DFT results

formula, space group, lab value, theory, remark, result
SrTiO3 (strontium titanium oxide), "R3m, No. 160", "SrTiO3 (Pm-3m): Poisson's ratio = 0.23; SrTiO3 (perovskite structure, Pm-3m): transverse speed of sound = 4.78 km/s (polycrystal); SrTiO3 (perovskite, Pm-3m): longitudinal speed of sound = 8.03 km/s (isotropic aggregate value); SrTiO3 (perovskite, cubic, Pm-3m): Debye temperature = 689.6 K (298 K, from elastic constants, Hill average of single-crystal constants, ultrasonic pulse)", GGA-PBEsol, doubtful: the cell is unstable against strain in DFT, "second-order elastic constant C44 63.65 GPa; Poisson's ratio (Voigt–Reuss–Hill average) 0.285; speed of sound (longitudinal, polycrystalline) 7.307 km s⁻¹; polycrystalline transverse sound velocity 4.004 km s⁻¹; Debye characteristic temperature from elastic data 582.8 K"
Hf5CN4, R-3m, -, PET-OMAD-S (machine-learned potential), -, "second-order elastic constant C44 198.3 GPa; Poisson's ratio (Voigt–Reuss–Hill average) 0.239; speed of sound (longitudinal, polycrystalline) 5.869 km s⁻¹; polycrystalline transverse sound velocity 3.438 km s⁻¹; Debye characteristic temperature from elastic data 502.1 K"
VTiCN, P4/mmm, -, PET-OMAD-S (machine-learned potential), -, "second-order elastic constant C44 138.7 GPa; Poisson's ratio (Voigt–Reuss–Hill average) 0.248; speed of sound (longitudinal, polycrystalline) 9.292 km s⁻¹; polycrystalline transverse sound velocity 5.380 km s⁻¹; Debye characteristic temperature from elastic data 851.6 K"
RhCo2, "P-3m1, No. 164", -, PET-OMat-S (machine-learned potential), -, "second-order elastic constant C44 87.89 GPa; Poisson's ratio (Voigt–Reuss–Hill average) 0.266; speed of sound (longitudinal, polycrystalline) 5.719 km s⁻¹; polycrystalline transverse sound velocity 3.231 km s⁻¹; Debye characteristic temperature from elastic data 464.8 K"
CuAu-ordered silver indium diselenide, -, "AgInSe2 (chalcopyrite, I-42d): Debye temperature = 138 K (single crystal); AgInSe2 (tetragonal chalcopyrite, I-42d): longitudinal speed of sound = 3.296 km/s (ceramic, ultrasonic resonance interference), transverse speed of sound = 1.515 km/s (ceramic, ultrasonic resonance interference)", LDA, doubtful, "second-order elastic constant C44 20.94 GPa; Poisson's ratio (Voigt–Reuss–Hill average) 0.394; speed of sound (longitudinal, polycrystalline) 3.647 km s⁻¹; polycrystalline transverse sound velocity 1.528 km s⁻¹; Debye characteristic temperature from elastic data 172.7 K"
In3B4As3Sb4, "R3m, No. 160", -, PET-OMAD-S (machine-learned potential), -, second-order elastic constant C44 18.91 GPa
TaNbP2, P-6m2, -, PET-OMat-S (machine-learned potential), -, second-order elastic constant C44 183.7 GPa
Pb2ZnTe3, "I4/mmm, No. 139", -, PET-MAD-S 1.6 (machine-learned potential), -, second-order elastic constant C44 6.31 GPa; Poisson's ratio (Voigt–Reuss–Hill average) 0.294
ordered HgTe0.5S0.5, "R-3m, No. 166", -, PET-OMat-S (machine-learned potential), -, "second-order elastic constant C44 15.50 GPa; Poisson's ratio (Voigt–Reuss–Hill average) 0.381; speed of sound (longitudinal, polycrystalline) 2.752 km s⁻¹; polycrystalline transverse sound velocity 1.208 km s⁻¹; Debye characteristic temperature from elastic data 138.2 K"
Cu3Co2Ni3, "P-4m2, No. 115", -, PET-OMat-S (machine-learned potential), -, "second-order elastic constant C44 105.2 GPa; Poisson's ratio (Voigt–Reuss–Hill average) 0.320; speed of sound (longitudinal, polycrystalline) 5.534 km s⁻¹; polycrystalline transverse sound velocity 2.846 km s⁻¹; Debye characteristic temperature from elastic data 424.6 K"
PbSnS3, "R3m, No. 160", -, PET-OMat-S (machine-learned potential), -, second-order elastic constant C44 2.67 GPa
In3NPAs, "P3m1, No. 156", -, PET-MAD-S 1.6 (machine-learned potential), -, second-order elastic constant C44 25.85 GPa
IrNi7Si4, "P-3m1, No. 164", -, PET-OMat-S (machine-learned potential), -, "second-order elastic constant C44 57.50 GPa; Poisson's ratio (Voigt–Reuss–Hill average) 0.363; speed of sound (longitudinal, polycrystalline) 5.880 km s⁻¹; polycrystalline transverse sound velocity 2.723 km s⁻¹; Debye characteristic temperature from elastic data 407.0 K"
NaCdP, "P63mc, No. 186", -, LDA, -, second-order elastic constant C44 6.88 GPa; Poisson's ratio (Voigt–Reuss–Hill average) 0.288
Rh3Si2Se2, "R-3m, No. 166", -, SevenNet-l3i5 (machine-learned potential), -, "second-order elastic constant C44 38.65 GPa; Poisson's ratio (Voigt–Reuss–Hill average) 0.308; speed of sound (longitudinal, polycrystalline) 4.855 km s⁻¹; polycrystalline transverse sound velocity 2.557 km s⁻¹; Debye characteristic temperature from elastic data 341.6 K"
L12 La3In, Pm-3m, -, r²SCAN, -, "second-order elastic constant C44 22.64 GPa; Poisson's ratio (Voigt–Reuss–Hill average) 0.288; speed of sound (longitudinal, polycrystalline) 3.090 km s⁻¹; polycrystalline transverse sound velocity 1.685 km s⁻¹; Debye characteristic temperature from elastic data 175.0 K"
VMoN2, R-3m, -, PET-OMat-S (machine-learned potential), -, "second-order elastic constant C44 142.4 GPa; Poisson's ratio (Voigt–Reuss–Hill average) 0.363; speed of sound (longitudinal, polycrystalline) 7.344 km s⁻¹; polycrystalline transverse sound velocity 3.404 km s⁻¹; Debye characteristic temperature from elastic data 539.3 K"
WV3P4, P-3m1, -, PET-MAD-S 1.6 (machine-learned potential), -, second-order elastic constant C44 196.6 GPa
PdCoSi2, "P4/mmm, No. 123", -, MACE-MPA-0 (machine-learned potential), doubtful: it relaxed to a cell whose proportions differ from the given one's by over 8%, second-order elastic constant C44 1.85 GPa; Poisson's ratio (Voigt–Reuss–Hill average) 0.460
WCoNiPdSi8, "R3m, No. 160", -, PET-OMat-S (machine-learned potential), -, second-order elastic constant C44 64.15 GPa
Ti5NbN6, "P-3m1, No. 164", -, SevenNet-0 (machine-learned potential), -, "second-order elastic constant C44 183.6 GPa; Poisson's ratio (Voigt–Reuss–Hill average) 0.309; speed of sound (longitudinal, polycrystalline) 8.715 km s⁻¹; polycrystalline transverse sound velocity 4.585 km s⁻¹; Debye characteristic temperature from elastic data 711.8 K"
InLiSe, P4/mmm, -, MACE-MPA-0 (machine-learned potential), -, second-order elastic constant C44 0.74 GPa
rock-salt hafnium mononitride, -, "C44 = 150 GPa (rock salt), Poisson's ratio = 0.28 (sound velocity), Debye temperature = 421 K (B1, calorimetric, computed per mole of metal atoms, not per mole of all atoms, low-temperature specific heat)", LAK, -, "second-order elastic constant C44 120.8 GPa; Poisson's ratio (Voigt–Reuss–Hill average) 0.259; speed of sound (longitudinal, polycrystalline) 5.995 km s⁻¹; polycrystalline transverse sound velocity 3.419 km s⁻¹; Debye characteristic temperature from elastic data 497.4 K"
BeZnS2, "I-42d, No. 122", -, SevenNet-0 (machine-learned potential), -, "second-order elastic constant C44 50.93 GPa; Poisson's ratio (Voigt–Reuss–Hill average) 0.284; speed of sound (longitudinal, polycrystalline) 6.153 km s⁻¹; polycrystalline transverse sound velocity 3.382 km s⁻¹; Debye characteristic temperature from elastic data 435.4 K"